First-principles data

1. NbKSe2 in P63/mmc, -2% (0001) biaxial strain: PBE (remark: without LO-TO splitting) highest phonon wavenumber at q = 0 (without LO–TO splitting) 305 1/cm
2. cubic perovskite ZrBaO3, +1% uniaxial deformation along [111], cell otherwise fixed: PBE (remark: without LO-TO splitting) highest phonon wavenumber at q = 0 (without LO–TO splitting) 462 1/cm [measured: unstrained ZrBaO3 (cubic perovskite, Pm-3m): highest zone-centre phonon = 516 cm⁻¹ (single crystal, infrared reflectivity with Kramers-Kronig analysis)]